DFT results

* Ge5S7 [C2/m, No. 12]: MACE-MPA-0 (machine-learned potential) (remark: without LO-TO splitting) ω_max(Γ) 296 cm^-1
* SrNb2Se6 [P-31m, No. 162]: PBEsol (remark: without LO-TO splitting) ω_max(Γ) 244 cm^-1
* PdS [P63/mmc, No. 194], (0001)-plane biaxial strain: +2%: PBEsol (remark: without LO-TO splitting) ω_max(Γ) 214 cm^-1; vs experiment: unstrained PdS (tetragonal PdS, P42/m): highest zone-centre phonon 400.1 cm⁻¹ (ceramic, 10 K, Raman scattering)
* W5Se2 [I4/mmm, No. 139]: rVV10 (remark: without LO-TO splitting) ω_max(Γ) 208 cm^-1